Simulation summary

Within PBE, a (10-10)-oriented surface of MnPtTe2 in #164 (7.4 Å film) is found to have a workfunction of 4.68 eV.

Vanadium at the tantalum position in AgCo2Ta in #123 (25% V) was studied in PBE, where its DOS near E_F (about ±0.4 eV) equals 0.637 states/eV per atom.

A (100)-oriented surface of Hg2Sr3 in #127 (13.7 Å film) was studied in revPBE (remark: doubtful), where its DOS near E_F (about ±0.2 eV) equals 0.843 states/eV per atom.

Within PBEsol, tin at the aluminum position (site 2 of 2) in Al2As6Ga5P in #8 (1 in 6) (remark: doubtful: it includes the strain energy of another functional's geometry) is found to have a substitutional energy of 1.60 eV.

Sb substituting for Se in marcasite-type FeSe2 in Pnnm (1 in 16) was studied in PBEsol, where its substitutional energy equals 0.97 eV.

Within PBE, a two-dimensional crystal of S7SeSn3Ti is found to have a length of lattice vector a of 7.352 Å, a b-axis length of 12.75 Å and a geometric thickness (center to center of the outermost atoms) of 3.054 Å.

Titanium at the chromium position in a sheet of CrCl3 (chromium trichloride) (1 in 8) was studied in revPBE, where its total magnetization of the cell equals 22 Bohr magnetons and its largest local magnetic moment (spin contribution) equals 2.905 Bohr magnetons.

In experiments on Sb (R-3m), the volume is 29.96 Å³/atom (4 K, diffraction). Within PET-MAD-S 1.6 (machine-learned potential), A7 elemental antimony is found to have a volume of 31.7 Å^3/atom.

Gallium at the platinum position (next to 1 Ge, 2 Ir, 2 Pt and 5 Si) in GeIrPt3Si3 in #6 (16.7% Ga) was studied in PBE, where its length of lattice vector a equals 5.650 Å, its b-axis length equals 3.688 Å, its c lattice constant equals 6.026 Å, its doped-site bond distance d_avg, averaged over the 10 nearest neighbours equals 2.727 Å and its relative variation of the volume per atom equals 1.566 %.

Within PBE, a (0001)-oriented surface of 2H-elemental silver (11.8 Å film) is found to have a DOS near E_F (about ±0.2 eV) of 0.288 states/eV per atom.

Within PBE, a (001)-oriented surface of MnO4V in #14 (4.9 Å film) is found to have a largest local magnetic moment (spin contribution) of 3.510 Bohr magnetons.

The (100) surface of Mg5Se2Te3 in C2/m (4.6 Å film) was studied in PBE, where its electron affinity equals 3.96 eV.

A neutral N interstitial in HfZrCN in P4/mmm (32-atom cell) was studied in r2SCAN, where its maximum host-atom displacement equals 0.234 Å.

Within PBEsol, LaNaO6Zr2 in #121 is found to have a heat of formation of -3.22 eV per atom.

A (001)-oriented surface of rock-salt muriate of potash in #225 (9.4 Å film) was studied in PBEsol, where its average nearest-neighbor distance ⟨d_NN⟩ equals 3.099 Å and its film thickness (nucleus to nucleus) equals 6.247 Å.

F substituting for O in Sr2MgReO6 in Fm-3m (1 in 24) was studied in PBE (remark: doubtful), where its largest local magnetic moment (spin contribution) equals 0.603 Bohr magnetons.